Simulation summary

With r²SCAN+rVV10, we obtain for the (0 1 0) Sr₂FeNbO₆ surface (P2₁/c) (8.3 Å film) (remark: not the ground state) a maximum spin magnetic moment on a single atom of 4.039 μB. Calculations on the (0 0 1) Gd₂ZrO₅ surface (Cmcm) (10.9 Å film) with HSE06 hybrid DFT yield a maximum spin magnetic moment on a single atom of 6.913 μB. Calculations on a 2D slab of MnGeCl₄ (C2/m) (2 layers) with r²SCAN+rVV10 yield a maximum spin magnetic moment on a single atom of 4.565 μB. With HSE06 hybrid DFT, we obtain for the (1 0 0) Ba₂Fe₂OSe₂F₂ surface (I4/mmm) (4.1 Å film) a maximum spin magnetic moment on a single atom of 3.455 μB. With r²SCAN+rVV10, we obtain for a 2D slab of MnTe₂S₆ (C2/m) (1 layer) a maximum spin magnetic moment on a single atom of 3.028 μB. Calculations on the (0 0 1) Cs₂MnSnTe₄ surface (Fddd) (12.7 Å film) with DFT (PBEsol) yield a maximum spin magnetic moment on a single atom of 4.234 μB. Calculations on NpOS (P4/nmm) with r2SCAN meta-GGA yield a maximum spin magnetic moment on a single atom of 2.740 μB. Calculations on the (11-20) KGdS₂ surface (R-3m) (6.1 Å film) with DFT (PBEsol) yield a maximum spin magnetic moment on a single atom of 6.772 μB. With LDA+U, we obtain for a 2D slab of Mg₂MnI₆ (P-31m) (1 layer) a maximum spin magnetic moment on a single atom of 4.553 μB. With HISS, we obtain for a sheet of Zr2VSe6 (R-3) (2 layers) a maximum spin magnetic moment on a single atom of 1.204 μB. Calculations on a substitutional lutetium impurity at the tungsten site (LuW) in 2H-WSe₂ (1 in 8) with rVV10 yield a maximum spin magnetic moment on a single atom of 0.168 μB. With HSE06 hybrid DFT, we obtain for a neutral oxygen monovacancy (VO) (site 6 of 8) in Na₂Te₃Mo₃O₁₆ (C2) (24-atom cell) (remark: doubtful: the result may have an error that comes from the set-up or the analysis) a maximum spin magnetic moment on a single atom of 0.509 μB. With DFT (PBEsol), we obtain for KMnCl₃ (P2₁/m) (remark: not the ground state) a maximum spin magnetic moment on a single atom of 4.284 μB. As measured, KMnCl3 (α, Pnma) has an ordered moment of 4.6 μB (for Mn). With r2SCAN meta-GGA, we obtain for Y2MnS4 (I41/amd) a maximum spin magnetic moment on a single atom of 4.442 μB. With optPBE-vdW, we obtain for CsFeGaF6 (P312) a maximum spin magnetic moment on a single atom of 3.650 μB. Calculations on a neutral arsenic monovacancy (VAs) (next to 3 Al and 1 In) in InAl₃P₂As₂ (P3m1) (72-atom cell) with PBEsol0 yield a maximum spin magnetic moment on a single atom of 0.169 μB. Calculations on CaMnGe₂O₇ (C2) with mTASK yield a maximum spin magnetic moment on a single atom of 3.182 μB. Calculations on the (1 1 1) Mn₃Ir surface (Pm-3m) (4.1 Å film) with DFT (PBEsol) (remark: doubtful: the cells may be in different spin or electronic states, so their differences needn't come from the stated change) yield a maximum spin magnetic moment on a single atom of 0.000 μB. With BEEF-vdW, we obtain for a substitutional gallium impurity at the lead site (GaPb) in PbZrO₃ (Imma) (1 in 8) (remark: doubtful: differences from other cells or methods may come from unequal k-meshes, smearings or other settings) a maximum spin magnetic moment on a single atom of 0.380 μB. Calculations on a neutral vanadium self-interstitial in BeV₂O₆ (C2) (36-atom cell) with r2SCAN meta-GGA (remark: doubtful: differences from other cells or methods may come from unequal k-meshes, smearings or other settings) yield a maximum spin magnetic moment on a single atom of 1.121 μB. Calculations on Ti substituting for V in Cs2AgVS4 (Fddd) (1 in 4) with r2SCAN meta-GGA yield a maximum spin magnetic moment on a single atom of 0.084 μB. With TASK, we obtain for Ba₂CoReO₆ (Fm-3m) (remark: not the ground state; doubtful) a maximum spin magnetic moment on a single atom of 2.603 μB. With DFT (PBEsol), we obtain for LaNiO₃ (C2/c) (remark: doubtful) a maximum spin magnetic moment on a single atom of 0.000 μB. Calculations on Fe₄Pt₅Ni (P4/mmm) with HSE06 hybrid DFT (remark: doubtful: the cells may be in different spin or electronic states, so their differences needn't come from the stated change) yield a maximum spin magnetic moment on a single atom of 3.449 μB. With DFT (PBEsol), we obtain for a neutral boron self-interstitial (Bᵢ) in Mn₂Rh₆B (Fm-3m) (36-atom cell) (remark: doubtful: the result may have an error that comes from the set-up or the analysis) a maximum spin magnetic moment on a single atom of 3.535 μB. Calculations on the neutral hydrogen interstitial (Hᵢ) in Sr₄HfO₆ (R-3c) (44-atom cell) with r2SCAN meta-GGA yield a maximum spin magnetic moment on a single atom of 0.041 μB. With DFT-LDA, we obtain for a neutral nitrogen monovacancy (VN) (6-fold site) in Ca₃MnN₃ (Cmcm) (56-atom cell) a maximum spin magnetic moment on a single atom of 1.809 μB. With DFT (PBEsol), we obtain for a neutral indium monovacancy (VIn) (next to 1 N) in In₃NP₂ (P3m1) (under +0.8% of biaxial strain in the (0001) plane ({111} on the underlying cubic axes), 24-atom cell) (remark: doubtful) a maximum spin magnetic moment on a single atom of 0.566 μB. Calculations on a neutral Sc vacancy (11-fold site) in Sc4N2Se3 (C2/m) (27-atom cell) with DFT (PBEsol) yield a maximum spin magnetic moment on a single atom of 0.325 μB. Calculations on the (1 1 0) LiTiSi₂O₆ pyroxene surface (12.6 Å film) with HSE06 hybrid DFT yield a maximum spin magnetic moment on a single atom of 0.749 μB. With r²SCAN+rVV10, we obtain for Mg₁₅AuC₂₄ (Cm) a maximum spin magnetic moment on a single atom of 0.179 μB. With r2SCAN meta-GGA, we obtain for pyrochlore Gd₂Ti₂O₇ a maximum spin magnetic moment on a single atom of 6.896 μB. In experiments on it, the ordered moment is 6.7 μB (for Gd, give or take 0.1, the largest, on the ordered three quarters of sites, at 0.03 K, by neutron diffraction, on a powder).